DFT results

Calculations on a random alloy of GdTi0.125Sc0.875O3 [Pnma] with r2SCAN+U yield a volume of 12.4 Å³/atom.
Calculations on Ba1 Mo2 O12 P3 [R-3c] with r2SCAN yield a volume of 14.2 Å³/atom. Experimentally, it has a volume of 13.52 Å³/atom (diffraction).